DFT results

monoclinic KGeF<sub>2</sub>Cl (P2<sub>1</sub>/m, no. 11) by HISS → calculated lowest direct bandgap 5.170 eV
monoclinic NbVO<sub>5</sub> (P2<sub>1</sub>/m, no. 11) by HSE06 → calculated lowest direct bandgap 3.827 eV
monoclinic Cs<sub>2</sub>NH<sub>5</sub> (Cm, no. 8), (0 1 0) facet, 8.8 Å slab by HSE06 → calculated lowest direct bandgap 3.294 eV
trigonal BaCa<sub>2</sub>Br<sub>6</sub> (P-31m, no. 162), (11-20) facet, 11.0 Å slab by WC → calculated lowest direct bandgap 4.290 eV
Mg2Zn3S5 (I-4m2), (100) surface, 7.7 Å film by HISS → calculated lowest direct bandgap 4.351 eV
orthorhombic In<sub>5</sub>P<sub>2</sub>AsSb<sub>2</sub> (Imm2, no. 44), (1 0 0) facet, 4.4 Å slab by HISS → calculated lowest direct bandgap 2.230 eV
tetragonal Na<sub>2</sub>CdTiO<sub>4</sub> (I-4, no. 82) by HSE06 → calculated lowest direct bandgap 4.868 eV
monoclinic strontium molybdate(VI) (SrMoO<sub>4</sub>) (P2<sub>1</sub>/c, no. 14), (0 0 1) facet, 7.0 Å slab by HSE06 → calculated lowest direct bandgap 5.617 eV
tetragonal HgZn<sub>2</sub>Te<sub>3</sub> (I-4m2, no. 119) by HSE12 → calculated lowest direct bandgap 1.521 eV, orientationally averaged effective hole mass (harmonic average) 0.203 m₀
HfZrSn2S8 (I-4m2) by HSE12 → calculated lowest direct bandgap 2.448 eV
monoclinic Sb<sub>2</sub>SeTe<sub>2</sub> (P2/m, no. 10), 2D form, number of layers: 2 by rVV10 → calculated lowest direct bandgap 0.385 eV; vs experiment: bulk Sb2SeTe2 (alloy, R-3m): band gap 0.24 eV (300 K, infrared transmission)
Na2AgCl3 (Immm), (001) surface, 11.7 Å film by HSEsol → calculated lowest direct bandgap 4.020 eV